Calculated properties

[r2SCAN+rVV10] Ag3SbTe3 (Pnma): net spin moment = 0.0 Bohr magnetons per atom
[the study of adsorption in HSE06+D4 (starting from r2SCAN's structures)] Zr4Rh2N (Fd-3m), (110) face: HSE06-D4 Ead of H = -1.223 eV
[r²SCAN] RuCu2Zn5 (I4/mmm), (110) surface: γ_surf = 1.2 J/m^2
[r2SCAN+rVV10] La5Pb2Sb (Pbam), NM calculation: crystallographic density Dx = 7.40 g/cm3, atomization energy per atom = 4.62 eV per atom, total density of states (TDOS) at EF = 1.113 per eV per atom
[HSEsol] Rb8Na16Sb8TeSe31 (Cm): net spin moment = 0.0 Bohr magnetons per atom
[RPBE] Y3Ge4 (Cmcm), (010) surface: DFT-RPBE adsorption energy E_ads of O = -1.305 eV
[r²SCAN] RbZn4(BO3)3 (P2/c): net spin moment = 0.0 Bohr magnetons per atom
[r²SCAN] Ca3Al2O6 (P1): crystallographic density Dx = 2.83 g/cm3, formation energy with respect to competing phases = 61 meV per atom, atomization energy per atom = 6.00 eV per atom [experimental value: Ca3Al2O6 (Pa-3): density = 3.03 g/cm³]
[r²SCAN] Eu5Al9 (R-3m): crystallographic density Dx = 5.14 g/cm3, formation energy with respect to competing phases = 16 meV per atom, atomization energy per atom = 3.50 eV per atom, total density of states (TDOS) at EF = 0.73 per eV per atom
[LDA] Ti2Ta3Mo4 (I4/mmm), (103) face: γ_surf = 3.0 J/m^2
[r2SCAN+U] MgTi5O10 (P21): shear modulus μ = 75 GPa, Young's modulus E = 197 GPa
[r²SCAN] copper germanium telluride (Cu2GeTe3) (Cc): formation energy E_f of the most favorable swap defect between two different elements = 0.87 eV
[r²SCAN] TbNi4Cu (P-6m2): bulk modulus = 158 GPa
[HSE] GaBr (Cmcm): computed band gap = 1.9 eV
[r²SCAN] Ni14Pt2Si16Cl (P1), no spin: formation enthalpy = -0.3 eV per atom
[r²SCAN] VCo4Ga3 (I4/mmm): crystallographic density Dx = 8.77 g/cm3, formation energy with respect to competing phases = 5 meV per atom, atomization energy per atom = 4.26 eV per atom, total density of states (TDOS) at EF = 0.48 per eV per atom
[the study of adsorption in HSE06+D4 (starting from r2SCAN+rVV10's structures)] orthorhombic magnesium silicon nitride, (100) face: CO adsorption energy (HSE06+D4) = -0.97 eV
[r2SCAN+rVV10] NaCuHfSe3 (Pnma): atomic volume = 22 Å^3/atom [experimental value: volume = 22.00 Å³/atom (diffraction)]
[r2SCAN+rVV10] Cd12Zn3SnSe16 (I-43m): atomic volume = 28 Å^3/atom
[r²SCAN] Hf5N4 (P-3m1): formation enthalpy = -1.7 eV per atom
[r²SCAN] Hg3BeTe4 (P-43m), (310) face (remark: perhaps lowered by a distortion): γ_surf = 0.2 J/m^2
[r²SCAN] Sr3FeRhO6 (R-3c): bulk modulus = 127 GPa
[r²SCAN] LiSc(SeO4)2 (I-4): ε(0) = 18
[G0W0 from r2SCAN] ZnAl2O4 spinel (Fd-3m): computed Eg^G₀W₀ = 7.26 eV